Within r²SCAN+rVV10, Mo3Ni2O8 (space group P63mc) is found to have a volume of 10.7 A^3/atom. Within r²SCAN+D3, FeSi-type CrSi is found to have a volume of 12.1 A^3/atom. In experiments on it, the volume is 12.33 Å³/atom (diffraction). monoclinic NaSbS2 (space group C2/c) was studied in B3LYP, where its volume equals 26.3 A^3/atom. Measurements on NaSbS2 (P-1) find a volume of 23.95 Å³/atom (diffraction). Within DFT-PBEsol, C15 Ir2Lu is found to have a volume of 17.1 A^3/atom. As measured, Ir2Lu (Fd-3m) has a volume of 17.30 Å³/atom (diffraction). AlB2-type MgB2 was studied in RPBE, where its volume equals 9.8 A^3/atom. In the lab, MgB2 (P6/mmm) shows a volume of 9.68 Å³/atom (diffraction). Within HSE06+D3, ZrS3 (space group P21/m) is found to have a volume of 19.8 A^3/atom. NdB4 (space group P4/mbm) was studied in MS2, where its volume equals 10.6 A^3/atom. As measured, it has a volume of 10.56 Å³/atom (diffraction). Within vdW-DF2, SnCu2Tl2S4 (space group Ibam) (remark: it relaxed far from the starting structure) is found to have a volume of 27.2 A^3/atom. Experiment gives SnCu2Tl2S4 (Ibam) a volume of 22.58 Å³/atom (175 K, diffraction).